{"compound": "orthorhombic In3P2As (100) surface", "space_group": "No. 44", "system": "8.4 Å film", "method": "GGA-PBEsol", "computed band gap [eV]": 1.13}
{"compound": "monoclinic Al3Ir (010) surface", "space_group": "No. 12", "system": "7.3 Å film", "method": "GGA-PBEsol", "computed band gap [eV]": 0.00}
{"compound": "triclinic LaYSiGeO7", "space_group": "No. 1", "method": "HSE06", "computed band gap [eV]": 6.13}
{"compound": "tetragonal Sn2PbBaO6", "space_group": "No. 123", "method": "GGA-PBEsol", "computed band gap [eV]": 1.05}
{"compound": "B20 ruthenium monosilicide (001) surface", "system": "11.8 Å film", "method": "HSE06", "computed band gap [eV]": 0.00, "expt.": "bulk RuSi (P213): band gap 0.31 eV (activated resistivity)"}
{"compound": "hexagonal FeHfGe", "space_group": "No. 189", "method": "LDA", "computed band gap [eV]": 0.00}
{"compound": "CdMgZnO3", "space_group": "Cm", "method": "PBE0@PBE", "computed band gap [eV]": 3.11}
{"compound": "Ni2InBi", "space_group": "Pmn21", "system": "(100) surface, 4.0 Å film", "method": "optB88-vdW", "computed band gap [eV]": 0.00}
{"compound": "trigonal Al2InScN4", "space_group": "No. 156", "method": "HSE06", "computed band gap [eV]": 2.70}
{"compound": "monoclinic MoWS2Te2", "space_group": "No. 8", "system": "2D slab, 2 layers", "method": "HSE06@PBE", "computed band gap [eV]": 1.61}
{"compound": "tetragonal ScBS3 (100) surface", "space_group": "No. 119", "system": "3.4 Å film", "method": "GGA-PBE", "computed band gap [eV]": 1.07}
{"compound": "TiSnSe4O12", "space_group": "P-1", "method": "B3LYP", "computed band gap [eV]": 4.36}
{"compound": "monoclinic Al2Ga3N5", "space_group": "No. 8", "method": "LDA", "computed band gap [eV]": 2.61, "expt.": "Al0.4Ga0.6N (alloy, wurtzite, P63mc): band gap 4.22 eV (film, 295 K, optical transmission)"}
{"compound": "cubic calcium magnesium silicide (CaMgSi)", "space_group": "No. 216", "method": "PBE0", "computed band gap [eV]": 1.77, "expt.": "CaMgSi (Pnma): band gap 0.26 eV (photoemission)"}
{"compound": "fcc cadmium (001) surface", "system": "13.5 Å film", "method": "PBE+SOC", "computed band gap [eV]": 0.00, "expt.": "bulk Cd (P63/mmc): band gap 0 eV (a metal, no gap)"}
{"compound": "InGaPAs", "space_group": "Cm", "system": "(010) surface, 8.2 Å film", "method": "GGA-PBE", "computed band gap [eV]": 1.30}
{"compound": "tetragonal bismuth oxyselenide (Bi2O2Se)", "space_group": "No. 139", "system": "(101) surface, 3.7 Å film", "method": "GGA-PBE", "computed band gap [eV]": 1.71}
{"compound": "orthorhombic RhFeSc", "space_group": "No. 74", "method": "MS2", "computed band gap [eV]": 0.00}
{"compound": "Li2TiF6", "space_group": "P42/mnm", "system": "(001) surface, 13.4 Å film", "method": "LDA", "computed band gap [eV]": 4.63}
{"compound": "CrF2", "space_group": "P21/c", "system": "(010) surface, 9.3 Å film", "method": "HSE06", "computed band gap [eV]": 1.58}
{"compound": "trigonal Al3BAs4", "space_group": "No. 156", "method": "PBE+D3", "computed band gap [eV]": 0.34}
{"compound": "orthorhombic NbTaO5", "space_group": "No. 31", "method": "HSE06", "computed band gap [eV]": 3.46}
{"compound": "orthorhombic Mg3SSeTe (100) surface", "space_group": "No. 44", "system": "6.4 Å film", "method": "HSE06", "computed band gap [eV]": 2.98}
{"compound": "InGaAl2As2Sb2", "space_group": "Fmm2", "method": "GW (G0W0 from PBE)", "computed band gap [eV]": 0.83}
{"compound": "rhombohedral MgGePAs", "space_group": "No. 160", "method": "AM05", "computed band gap [eV]": 0.00}
{"compound": "B2 IrY (110) surface", "space_group": "No. 221", "system": "4.8 Å film", "method": "r²SCAN", "computed band gap [eV]": 0.00}
{"compound": "trigonal GaIn2P2Sb (11-20) surface", "space_group": "No. 156", "system": "8.5 Å film", "method": "WC", "computed band gap [eV]": 0.90}
{"compound": "fcc gold (001) surface", "system": "8.2 Å film", "method": "PBE+D3", "computed band gap [eV]": 0.00, "expt.": "bulk Au (Fm-3m): band gap 0 eV (a metal, no gap)"}
{"compound": "Fe2P-type Pt2Ge (10-10) surface", "space_group": "No. 189", "system": "17.6 Å film", "method": "SCAN", "computed band gap [eV]": 0.00}
{"compound": "ZnSiN2", "space_group": "R3m", "system": "(11-20) surface, 4.6 Å film", "method": "PBEsol+D3(BJ)", "computed band gap [eV]": 1.01}
{"compound": "AlN", "space_group": "F-43m", "method": "GGA-PBE", "computed band gap [eV]": 3.31, "expt.": "band gap 5.34 eV (zincblende)"}
{"compound": "CdZnPF", "space_group": "P-6m2", "system": "(11-20) surface, 8.1 Å film", "method": "r²SCAN", "computed band gap [eV]": 1.51}